YScInN3 (P2/m, No. 10)
functional: PBEsol
remark: doubtful
average electronic part of the relative permittivity: 9.526
isotropically averaged refractive index n(λ → ∞): 3.086

Sn5ZnO6 (Pmm2, No. 25)
functional: SevenNet-0+D3(BJ) (machine-learned potential)
remark: without LO-TO splitting
highest optical phonon frequency at Γ: 440 cm-1

MnBiSbTe4 (R3m, No. 160)
functional: PBE
largest local spin magnetic moment μ_spin: 4.255 μB

ScTaInC (P-6m2), neutral Ta vacancy, 32-atom cell, from the pure elements
functional: PBE
remark: doubtful: it includes the strain energy of another functional's geometry
formation enthalpy: 4.58 eV

Ga2AlP3 (I-4m2), (100) surface, 5.8 Å film
functional: PBEsol
EA: 5.16 eV

ordered Sn0.5Ge0.5 (P63mc, No. 186), Sb replacing Ge, 1 in 18
functional: LAK
remark: doubtful: it includes the strain energy of another functional's geometry
substitution energy E_sub: 0.43 eV

2H beta-GaSe
functional: revPBE+D3
remark: doubtful: it includes the strain energy of another functional's geometry
E_f: -0.64 eV per atom
measured: GaSe (phase not stated): formation enthalpy -35 kcal/mol (298 K, combustion calorimetry)

TiPBr (Pmmn, No. 59), Nb replacing Ti, 1 in 8
functional: vdW-DF-cx
remark: doubtful: the average over energy may be far from the value at the Fermi level itself, and can even change the other way
DOS near EF (about ±0.4 eV): 0.287 states/eV per atom

ordered Ga0.5Al0.5N (Pmn21, No. 31), (1 0 0) surface plane, 7.9 Å film
functional: LDA
remark: doubtful: it includes the strain energy of another functional's geometry
surface energy per unit area: 2.22 J m-2

In2GaAlSb4 (Cm, No. 8), (0 1 0) surface plane, 4.5 Å film
functional: PET-OMat-S (machine-learned potential)
surface energy per unit area: 0.35 J m-2

TaNbW2Si8 (Cmm2, No. 35)
functional: PBEsol
compression modulus: 210 GPa

rutile-type SiO2, (1 0 0) surface plane, 6.4 Å film
functional: PBE
EA: 4.17 eV
measured: SiO2 (phase not stated): electron affinity 0.9 eV

AgCuAl4 (Cmme)
functional: PET-MAD-S 1.6 (machine-learned potential)
E_f: -0.02 eV per atom

costibite CoSbS (Pmn21, No. 31), neutral antisite Sb on the Co sublattice, 24-atom cell, from the pure elements
functional: PBEsol
formation enthalpy: 3.84 eV

GaAl2P3 (Imm2, No. 44), (1 0 0) surface plane, 3.9 Å film
functional: WC
remark: doubtful: it includes the strain energy of another functional's geometry
surface energy per unit area: 0.78 J m-2

ordered PbS0.75Se0.25 (R-3m, No. 166), (11-20) surface plane, 8.4 Å film
functional: PBE
EA: 3.39 eV

Sr2TiRuO6 (I4/m, No. 87)
functional: SCAN
atomic volume: 12.0 Å³ per atom

ordered In0.5Ga0.5Se (R3m, No. 160), isolated sheet, 2 layers
functional: r2SCAN+SOC
remark: doubtful
VBM depth below vacuum: 5.57 eV

Ag2Cd (Immm, No. 71), (0 0 1) surface plane, 9.0 Å film
functional: SevenNet-l3i5 (machine-learned potential)
surface energy per unit area: 0.82 J m-2

Al2CS (R3m, No. 160), (11-20) surface plane, 3.5 Å film
functional: PBE0@PBE
calculated lowest direct bandgap: 3.365 eV

CuCrF4 (Cmmm, No. 65), (1 0 0) surface plane, 10.1 Å film
functional: PBE
surface energy per unit area: 0.70 J m-2

Na2LiSbO4 (P-6m2, No. 187), Zn replacing Li, under -1% of biaxial strain in the (0001) plane (on the ordered crystal's own axes), 1 in 4
functional: PBE+D3
remark: doubtful: it includes the strain energy of another functional's geometry
substitution energy E_sub: -0.38 eV

ordered In0.5Ga1.5O3 (R3, No. 146)
functional: LDA
remark: doubtful: it includes the strain energy of another functional's geometry
E_f: -2.03 eV per atom

La2AuAgSb4 (P-4m2, No. 115), Cu replacing Ag, 1 in 4
functional: MACE-MPA-0 (machine-learned potential)
substitution energy E_sub: 0.18 eV

ordered Hf0.25Zr0.75C (Pm-3m, No. 221)
functional: PBE
DOS near EF (about ±0.4 eV): 0.153 states/eV per atom

BiSb3Te6, isolated sheet
functional: HSE06@PBE
VBM depth below vacuum: 5.16 eV

LiGaO2 (Pna21)
functional: HSE06
calculated maximum gap around the Fermi energy: 5.047 eV
calculated gap between the highest occupied and lowest unoccupied levels: 5.047 eV
measured: band gap 5.6 eV (powder, optical band gap)

TiSi2O6 (C2/c), (001) surface, 10.1 Å film
functional: PBE
surface energy per unit area: 1.78 J m-2

TaGeSi (P3212), Al substituting for Si, 11.1% Al
functional: PBEsol
unit-cell parameter a: 4.855 Å
c lattice constant: 6.674 Å
average bond length at the dopant site (10 nearest neighbors): 2.749 Å
per-atom volume change ΔV/V0: 0.533 %

Ti2HfCN2 (P3m1, No. 156), neutral missing Hf atom, 24-atom cell, from the pure elements
functional: vdW-DF2
remark: doubtful: it includes the strain energy of another functional's geometry
formation enthalpy: 3.05 eV

In2SeS (Cm), sheet, 2 layers
functional: PBE+D3(BJ)
energy of cleavage: 0.31 J m-2

hexagonal Na3Sb (P63/mmc, No. 194), Bi replacing Sb, 1 in 6
functional: r2SCAN
calculated maximum gap around the Fermi energy: 0.861 eV
calculated gap between the highest occupied and lowest unoccupied levels: 0.861 eV
measured: undoped Na3Sb (α, P63/mmc): band gap 1.1 eV